Simulation summary

Cd2RuCl6 (R-3) by r2SCAN+rVV10 => energy of formation -1.16 eV per atom
Ti5Si3C (P63/mcm) by r2SCAN => energy of formation -0.87 eV per atom
Na2Zr7N10 (P21/m) by r2SCAN => volume 13.2 Å³ per atom
Ag15Cd8Ge8BSe32 (P1) by HSEsol => energy of formation -0.34 eV per atom
CeFeO3 (Pnma, orthorhombic) by r2SCAN+U => largest atomic moment 3.57 μB, magnetisation 0.00 T, lead of parallel spins over the best other order -50 meV per magnetic atom
TiTa2Nb2Ni14Te (I4mm, tetragonal) by r2SCAN => shear modulus 72 GPa, Young's modulus 192 GPa
Sr4Zn2Ge(010) slab (Pnma, orthorhombic) by PET-MAD => adsorption energy of whole NH3 by a learned potential, which relaxed the structures -0.82 eV
Ba4Mg4SbAs3F4(110) slab (P4mm, tetragonal) by r2SCAN => surface energy 0.79 J/m²
WMoSe2S2 (Pmma, orthorhombic) by HSE06 => computed least direct gap 1.72 eV, computed band gap with spin-orbit coupling 1.29 eV [measured: WMoSe2S2 (alloy, P63/mmc): optical gap 1.74 eV (nanostructure, UV-Vis absorbance)]
Hf6TaIn3C6Bi2 (P-3m1, trigonal), face: (0 1 7) by r2SCAN+rVV10 => mean surface energy of the equilibrium shape 0.54 J/m², share of the equilibrium shape on its main form of face 72 %, flatness of the equilibrium shape 5.65, elongation of the equilibrium shape 1, sphericity of the equilibrium shape 0.56, formation energy of a 5 nm particle -0.632 eV per atom
Ag2HfI6 (Fdd2, orthorhombic) by HSE06 => computed band gap 2.37 eV
BaLa2IrPdPt (Cmcm) by r2SCAN+rVV10 => density 9.70 g/cm³, cohesive energy 5.64 eV/atom, states at Fermi level 0.471 per eV per atom
Li6Ba2SrTe6 (R-3, rhombohedral) by r2SCAN+rVV10 => bulk modulus 30 GPa
BaPdPt2 (P6_3/mmc, hexagonal) by r2SCAN => volume 20.3 Å³ per atom
Sr2PtO3(101) slab (Imm2, orthorhombic) by r2SCAN+rVV10 (remark: may be polar) => surface energy 1.15 J/m²
LaPd6Ga4 (P-6m2, hexagonal) by r2SCAN => net moment 0.00 μB per atom